DFT results

| Compound | Symmetry | System | experiment | Functional | Result |
|---|---|---|---|---|---|
| Ca<sub>3</sub>SSe<sub>2</sub> | Immm, no. 71 | - | - | hybrid DFT (HSE06) | calculated E<sub>g</sub> (direct) 3.748 eV |
| ordered Bi<sub>2</sub>Te<sub>1.5</sub>S<sub>1.5</sub> | Pmn2<sub>1</sub>, no. 31 | +2.25% [010]/[100] shear strain | unstrained Bi2Te1.5S1.5 (alloy, R-3m): band gap 0.2 eV (ARPES at 10-80 K) | TASK | calculated E<sub>g</sub> (direct) 1.488 eV |
| MgZn<sub>5</sub>O<sub>6</sub> | P3m1, no. 156 | - | - | evGW@r2SCAN | calculated E<sub>g</sub> (direct) 3.710 eV |
| β-cristobalite SiO2 | I-42d | +1.6% biaxial strain in the (001) plane, other dimensions held | unstrained SiO2 (P42/mnm): optical gap 8.75 eV (single crystal, 290 K, optical absorption threshold) | hybrid DFT (HSE06) | calculated E<sub>g</sub> (direct) 7.453 eV; energy relative to the unstrained structure 0.733 meV per atom; mean biaxial stress (tension positive) 0.986 GPa |
| Cs<sub>2</sub>MgTiTe<sub>4</sub> | I-42m, no. 121 | - | - | DFT (r2SCAN) | calculated E<sub>g</sub> (direct) 1.624 eV |
| AgCuGa2S2Te2 | C2 | on the lattice of AgCuIn2S2Te2 | - | HISS | calculated E<sub>g</sub> (direct) 1.464 eV |
| Ga2Al3P2Sb3 | R3m | - | - | SOGGA | calculated E<sub>g</sub> (direct) 0.305 eV |
| MgGa<sub>2</sub>SiN<sub>4</sub> | I-42m, no. 121 | +1.5% isotropic strain within the (001) plane | - | DFT (PBEsol) | calculated E<sub>g</sub> (direct) 2.828 eV |
| ordered In<sub>0.25</sub>Al<sub>0.75</sub>P<sub>0.5</sub>As<sub>0.5</sub> | R3m, no. 160 | external pressure of 6 GPa | - | DFT (LDA) | calculated E<sub>g</sub> (direct) 1.814 eV |
| La<sub>2</sub>ZnPtO<sub>6</sub> | R-3, no. 148 | - | - | PBEsol+U | calculated E<sub>g</sub> (direct) 1.861 eV |
| BeIn<sub>2</sub>SnAs<sub>2</sub>P<sub>2</sub> | C2, no. 5 | external pressure of 1 GPa | - | HISS+SOC | calculated E<sub>g</sub> (direct) 1.718 eV |
| ordered Mg<sub>0.5</sub>Hg<sub>0.5</sub>Se<sub>0.75</sub>Te<sub>0.25</sub> | R3m, no. 160 | -1% isotropic strain within the (11-20) plane | - | r2SCANh | calculated E<sub>g</sub> (direct) 0.847 eV; energy relative to the unstrained structure 1.349 meV per atom; mean biaxial stress (tension positive) -0.734 GPa |
| Cs<sub>4</sub>TlI<sub>4</sub>Cl | I4, no. 79 | uniaxial strain ε = +1.6% along [100] | - | hybrid DFT (HSE06) | calculated E<sub>g</sub> (direct) 4.701 eV; energy relative to the unstrained structure 0.632 meV per atom; applied uniaxial stress (σ > 0 for tension) 0.231 GPa |
| CaAs<sub>2</sub>O<sub>6</sub> | C2/m, no. 12 | - | - | DD-RSH-CAM+SOC | calculated E<sub>g</sub> (direct) 7.350 eV |
| ScCu3In2O6 | P-3m1 | - | - | evGW0@r2SCAN | calculated E<sub>g</sub> (direct) 2.616 eV |
| BeZnS<sub>2</sub> | P-4m2, no. 115 | - | - | hybrid DFT (HSE06) | calculated E<sub>g</sub> (direct) 4.218 eV |
| ordered In<sub>0.25</sub>Al<sub>0.75</sub>As | Pmm2, no. 25 | - | - | hybrid DFT (HSE06) | calculated E<sub>g</sub> (direct) 1.996 eV |
| orthorhombic Sb2Se3 | Pnma | -3% biaxial strain in the (100) plane, other dimensions held | unstrained Sb2Se3 (Pnma): smallest direct gap 1.22 eV | HSE06+D3 | calculated E<sub>g</sub> (direct) 1.343 eV; energy relative to the unstrained structure 14.59 meV per atom; mean biaxial stress (tension positive) -2.991 GPa |
| ScInGaN<sub>3</sub> | P3m1, no. 156 | external pressure of 3 GPa | - | SCAN0 | calculated E<sub>g</sub> (direct) 3.978 eV |
| wurtzite boron arsenide | - | external pressure of 4 GPa | BAs (F-43m) at ambient pressure: smallest direct gap 4.12 eV (298 K, ellipsometry) | DFT (PBEsol) | calculated E<sub>g</sub> (direct) 2.265 eV |
| ordered Ga<sub>0.25</sub>Al<sub>0.25</sub>In<sub>0.5</sub>P<sub>0.25</sub>As<sub>0.75</sub> | Pmm2, no. 25 | - | - | hybrid DFT (HSE06) | calculated E<sub>g</sub> (direct) 1.236 eV |
| Al<sub>3</sub>PAs<sub>2</sub> | P3m1, no. 156 | uniaxial strain ε = +1% along [1-100] | - | DFT (PBEsol) | calculated E<sub>g</sub> (direct) 2.007 eV |
| Cu2InAlSSe3 | P1 | - | - | HSE12s | calculated E<sub>g</sub> (direct) 1.818 eV |
| Li<sub>2</sub>TiO<sub>3</sub> (lithium metatitanate) | Imm2, no. 44 | - | - | hybrid DFT (HSE06) | calculated E<sub>g</sub> (direct) 4.210 eV |